1. ZrNbC2 (R-3m, rhombohedral): PBEsol atomic volume 12 Å³/atom
2. rhombohedral Sb, uniaxial strain ∥ [0001]: -0.75%: PBE mean strain normal to the load axis 0.135 %
3. Sn2Si4C5Ge (Cm, monoclinic), sheared by +4.5% between the [010] and [100] axes: r2SCAN calculated minimum direct band gap 0.309 eV
4. Li2O (Pn-3m): HSE03 calculated energy gap 4.1 eV; vs experiment: Li2O (Fm-3m): optical gap 6.6 eV (optical absorption)
5. MnGaAlSe4, 2D form: SevenNet-0 (machine-learned potential) E_form -0.5 eV/atom
6. ordered GaAs0.6Sb0.4 (R3m, rhombohedral), +2.4% (11-20) biaxial strain: r2SCAN strain energy E_s 11.78 meV/atom, average in-plane stress (tensile positive) 3.059 GPa
7. ordered Hf0.25Zr0.25Ti0.5O2 (Pm, monoclinic), +3% strain along [010], no Poisson relaxation: MACE-MPA-0 (machine-learned potential) strain energy E_s 5.241 meV/atom, tension-positive uniaxial stress 4.649 GPa
8. Bi2FeAlO6 (C2/m, monoclinic): WC (remark: doubtful: it includes the strain energy of another functional's geometry) E_form -1.6 eV/atom